DFT results

[DFT-PBEsol] cubic Nb6InPb (space group Pm-3, #200): density of states within about 0.2 eV of the Fermi level = 1.506 states/eV per atom
[DFT-PBEsol] Ir3Cu5 (space group Cmm2), on the lattice of Ir3Co5: density of states within about 0.2 eV of the Fermi level = 0.680 states/eV per atom
[PET-OMat-S (machine-learned potential)] trigonal GaNbCGe (space group P3m1, #156): lowest optical phonon at the zone centre (negative if imaginary) = -59.29 cm⁻¹
[DFT-PBEsol] trigonal Pb2GeSe3 (space group P-3m1, #164): volume = 26 Å³ per atom
[DFT-PBEsol] rhombohedral ScTaC2 (space group R-3m, #166), -0.8% biaxial strain in the (0001) plane: volume = 11 Å³ per atom
[DFT-PBEsol] orthorhombic PbZrO3 (space group Amm2, #38), +0.8% biaxial strain in the (010) plane: volume = 15 Å³ per atom [expt.: unstrained PbZrO3 (Amm2): volume 14.36 Å³/atom (diffraction)]
[DFT-PBEsol] B2 RhAl (space group Pm-3m, #221) (remark: doubtful): mean Fermi velocity = 5.246 10⁵ m/s
[DFT-PBE] orthorhombic GaAlNAs (space group Pmm2, #25), +0.75% biaxial strain in the (001) plane: volume = 17 Å³ per atom
[DFT-PBE] B2 MgAu (space group Pm-3m, #221): density of states within about 0.2 eV of the Fermi level = 0.280 states/eV per atom, mean Fermi velocity = 12.99 10⁵ m/s, shear modulus (Hill average) = 30.55 GPa, Young's modulus (Hill average) = 81.58 GPa, elastic constant C11 = 102.0 GPa, elastic constant C12 = 72.83 GPa
[GLLB-SC] CaPdBr6 (space group R-3) (remark: doubtful): hole mass (harmonic mean over directions) = 1.539 m_e
[WC] rhombohedral ordered Cd0.5Zn0.5O (space group R-3m, #166) (remark: doubtful: it includes the strain energy of another functional's geometry): energy relative to the P4/mmm structure = -71.64 meV/atom
[DFT (r2SCAN)] GaPb (space group R-3m): calculated band gap = 0.0 eV
[DFT-PBE] orthorhombic CoAgGe2 (space group Pmn2_1, #31): lattice constant a = 2.973 Å, lattice constant b = 6.701 Å, lattice constant c = 6.736 Å, density = 7.721 g/cm³, mean distance to the nearest neighbour = 2.450 Å
[DFT (LDA)] trigonal NbReSe2Te2 (space group P3m1, #156): net magnetic moment = 0.0 μB per atom
[PET-OMat-S (machine-learned potential)] tetragonal TaIrCo2 (space group P4/mmm, #123), +2.25% shear strain between [110] and [001] (remark: without LO-TO splitting): highest zone-center phonon frequency = 243 cm⁻¹
[DFT (LDA)] tetragonal Ba3ZrTi2O9 (space group P4/mmm, #123): mean electron effective mass = 0.60 electron masses
[DFT (LDA)] hexagonal WPF (space group P-6m2, #187): density of states within about 0.2 eV of the Fermi level = 0.903 states/eV per atom
[DFT-PBEsol] tetragonal Ba2TiSnO6 (space group P4/mmm, #123), +2% biaxial strain in the (001) plane: energy relative to the unstrained cell = 10.26 meV/atom, mean in-plane stress, positive in tension = 5.914 GPa
[rigid-ion Morse (force field)] ZnSiO3 (space group C2/m), -0.75% uniaxial strain along [010] (remark: doubtful: it relaxed to a cell whose proportions differ from the given one's by over 8%): volume = 11 Å³ per atom [expt.: unstrained ZnSiO3 (C2/c): volume 11.05 Å³/atom (diffraction)]
[AM05] Pd (space group Fm-3m): density of states within about 0.2 eV of the Fermi level = 2.117 states/eV per atom, mean Fermi velocity = 2.959 10⁵ m/s, shear modulus (Hill average) = 53.73 GPa, Young's modulus (Hill average) = 148.0 GPa, elastic constant C11 = 244.1 GPa, elastic constant C12 = 180.8 GPa [expt.: shear modulus 50 GPa (fcc, 298 K, annealed), Young's modulus 117 GPa (99.5% purity), C11 234 GPa, C12 176.04 GPa (fcc, single crystal, 300 K, adiabatic)]
[GW (G0W0@PBE)] MgZnSe2 (space group R3m): calculated smallest direct gap = 2.854 eV
[PBE+D3(BJ)] hexagonal BeTiN2 (space group P-6m2, #187) (remark: doubtful: the gap is so narrow that the bands may be crossed or inverted): calculated smallest direct gap = 0.196 eV
[DFT (r2SCAN)] hexagonal TaSi (space group P6_3/mmc, #194), at 3 GPa: volume = 20 Å³ per atom
[DFT (LDA)] monoclinic TiNb2Mo5 (space group Cm, #8), -0.8% biaxial strain in the (001) plane: density of states within about 0.2 eV of the Fermi level = 0.663 states/eV per atom